Computed values

compound, symmetry, system, functional, remark, result, experiment
Cr4AgHgSe8, "F-43m, #216", all spins aligned parallel, r²SCAN, -, volume 22.2 Å³/atom, -
Y3MoSe6, R-3, -, SOGGA, doubtful, max. atomic spin moment m_s 1.859 μB, -
CaIn2SiO6, "Cc, #9", under biaxial strain of -2.4% in the (001) plane, r²SCAN, -, unit-cell parameter a 10.52 Å; b-axis lattice constant 8.910 Å; unit-cell edge length c 5.643 Å; density ρ 5.158 g cm⁻³; average nearest-neighbor distance 1.890 Å; minimum distance from O to its nearest neighbors 1.609 Å, -
MgLaAu2Zn2, "C2/m, #12", -, SevenNet-l3i5 (machine-learned potential), -, lowest zone-center optical phonon frequency (negative if imaginary) 40.33 cm^-1, -
LiCoCl3, Cmc21, no spin, PBEsol+SOC, doubtful: it includes the strain energy of another functional's geometry, ΔE vs. the FM-initialized calculation 931.7 meV per Co atom, -
Hf2V3Rh, "R-3m, #166", -, LDA, -, DOS near E_F (about ±0.2 eV) 0.729 states/eV per atom, -
B20 PtAl, -, uniaxial [001] strain of -0.8%, PBEsol, -, theoretical E_gap 0.00 eV, "unstrained PtAl (cubic chiral B20 (FeSi type), P213): band gap = 0 eV (metallic, no gap)"
Co6GaAl5, "Cmmm, #65", "+1% equibiaxial strain in (001), other strain components zero", r²SCAN, -, DOS near E_F (about ±0.4 eV) 0.487 states/eV per atom; E_strain 3.242 meV atom⁻¹; mean in-plane stress (negative in compression) 4.440 GPa, -
Mo, "I4/mmm, #139", -, CHGNet 0.3.0 (machine-learned potential), -, volume 16.0 Å³/atom, Mo (Im-3m): volume = 15.59 Å³/atom (diffraction)
V2CrFe, "Fm-3m, #225", -, PBEsol, -, DOS near E_F (about ±0.2 eV) 0.506 states/eV per atom; average Fermi velocity 2.805 10⁵ m/s, -
Cd3Hg2ZnS6, P3m1, -, r²SCAN, -, theoretical lowest direct band-gap energy E_dir 0.745 eV, -
PSO, "I4/mmm, #139", -, RPA@r2SCAN, -, ΔH_f -0.14 eV atom⁻¹, -